Computed values

With GGA-PBEsol, we obtain for hexagonal GeSb2Te4 in R-3m an average DOS within approximately ±0.2 eV of the Fermi level of 0.307 states/eV per atom.

With r²SCAN, we obtain for Ga2NP in R3m an average DOS within approximately ±0.2 eV of the Fermi level of 0.059 states/eV per atom.

With GGA-PBEsol, we obtain for calcium copper oxide (CaCuO2) in #123 an average DOS within approximately ±0.2 eV of the Fermi level of 0.174 states/eV per atom and an average vF of 6.730 10⁵ m/s.

Calculations on FeSi-type manganese silicide (+3% uniaxial strain along [110]) with LAK yield an average DOS within approximately ±0.2 eV of the Fermi level of 0.288 states/eV per atom, a spin polarisation in the vicinity of the Fermi level of -37.73 % and a maximum local spin moment of 2.434 μB. In the lab, unstrained MnSi (cubic B20, P213) shows an ordered moment of 0.4 μB (for Mn, 0 K).

With LDA, we obtain for fcc indium metal an average DOS within approximately ±0.2 eV of the Fermi level of 0.425 states/eV per atom and an average vF of 15.11 10⁵ m/s.

Calculations on IrPdSi2 in Pmn21 (-3% biaxial strain in the (001) plane) with GGA-PBE yield an average DOS within approximately ±0.2 eV of the Fermi level of 0.196 states/eV per atom, an E(ε) − E(0) of 28.55 meV/atom and an average in-plane stress (σxx + σyy)/2 (tensile > 0) of -10.70 GPa.

With vdW-DF, we obtain for Mo4CoPtNi2 intermetallic in #123 an average DOS within approximately ±0.2 eV of the Fermi level of 0.847 states/eV per atom, a spin polarisation in the vicinity of the Fermi level of 2.12 % and a maximum local spin moment of 0.658 μB.

With revTPSS, we obtain for CrZrCN in #123 (on the lattice of VZrCN) an average DOS within approximately ±0.2 eV of the Fermi level of 0.339 states/eV per atom, an average vF of 3.943 10⁵ m/s, a spin polarisation in the vicinity of the Fermi level of 44.84 % and a maximum local spin moment of 2.500 μB.